Computed values

When CaNd2Te8Se2 in P-4m2 is calculated with r2SCAN+D3, the volume is 30.4 Å³/atom.

We ran r2SCAN+rVV10 on Bi2Nb3Te5 in I-43m and found that its volume is 24.7 Å³/atom.

When In(TeO3)Br in Pmn21 is calculated with r2SCAN meta-GGA, the volume is 22.0 Å³/atom.

When Rb3In10Sb7 in Cc is calculated with r2SCAN+rVV10, the volume is 34.9 Å³/atom.

When MgGa2Te4 in P-42m is calculated with r2SCAN+rVV10, the volume is 31.8 Å³/atom.

We ran r2SCAN meta-GGA on TmZr6N8 in Fm-3m and found that its volume is 12.8 Å³/atom.

We ran r2SCAN+rVV10 on BaLaInSe4 in P2_1 and found that its volume is 30.8 Å³/atom.

When Cs2RbBaBi4O12 in P4/mmm is calculated with r2SCAN+rVV10, the volume is 15.7 Å³/atom.

When Ga2Al4O9 in P-3c1 is calculated with HSE06 hybrid DFT, the volume is 8.8 Å³/atom.

When Na2CdSnTe4 in I-42m is calculated with HSE06+D3, the volume is 35.8 Å³/atom.

We ran r2SCAN+rVV10 on Co2CrRh3S8 in R-3m and found that its volume is 16.8 Å³/atom.

When LuCuO2 in Pnma is calculated with r2SCAN meta-GGA, the volume is 13.1 Å³/atom.

When Ca3ZnO in Pm-3m is calculated with r2SCAN meta-GGA, the volume is 22.2 Å³/atom.

When RbAgCuTaTe4 in Ama2 is calculated with r2SCAN meta-GGA, the volume is 34.1 Å³/atom.

We ran r2SCAN meta-GGA on AlTiO3 in R32 and found that its volume is 9.5 Å³/atom.

When KTiSb in P4/nmm is calculated with r2SCAN meta-GGA, the volume is 29.9 Å³/atom.

We ran r2SCAN meta-GGA on Cr3TcBe in R3m and found that its volume is 12.2 Å³/atom.

When In5Se2S4 in R-3m is calculated with r2SCAN meta-GGA, the volume is 24.2 Å³/atom.

We ran r2SCAN meta-GGA on Ir2B in P6_3/mmc and found that its volume is 11.8 Å³/atom.

We ran r2SCAN meta-GGA on LuZnF5 in C2/c and found that its volume is 14.9 Å³/atom.

Experimentally, NaBi2Sb3O11 (Pn-3) has a volume of 12.58 Å³/atom (293 K, diffraction). We ran r2SCAN meta-GGA on NaBi2Sb3O11 in Pn-3 and found that its volume is 12.7 Å³/atom.

We ran r2SCAN+rVV10 on PbYBiZrO6 in P1 and found that its volume is 15.2 Å³/atom.

When MgSn3Sb4 in Pm-3m is calculated with r2SCAN meta-GGA, the volume is 28.3 Å³/atom.

We ran r2SCAN meta-GGA on In2SbTe in P4/mmm and found that its volume is 29.0 Å³/atom.

When Zr2Nb3C4O in R-3m is calculated with r2SCAN meta-GGA, the volume is 11.8 Å³/atom.

We ran r2SCAN+rVV10 on SrCuPF in P4/nmm and found that its volume is 16.5 Å³/atom.

Experimentally, MoO3 (Pnma) has a volume of 12.69 Å³/atom (diffraction). When MoO3 in P2_1 is calculated with r2SCAN meta-GGA, the volume is 13.4 Å³/atom.

When Fe2ZnAl3 in C2 is calculated with r2SCAN meta-GGA, the volume is 13.3 Å³/atom.

Measurements on AgBiS2 (P-3m1) find a volume of 22.79 Å³/atom (diffraction). When AgBiS2 in C2/c is calculated with r2SCAN meta-GGA, the volume is 23.6 Å³/atom.

When Nb6MoB8C3 in P-3m1 is calculated with r2SCAN meta-GGA, the volume is 9.8 Å³/atom.

We ran r2SCAN meta-GGA on Tb3PS2 in Immm and found that its volume is 21.9 Å³/atom.

When ScGaAl2O6 in Pna2_1 is calculated with r2SCAN meta-GGA, the volume is 10.1 Å³/atom.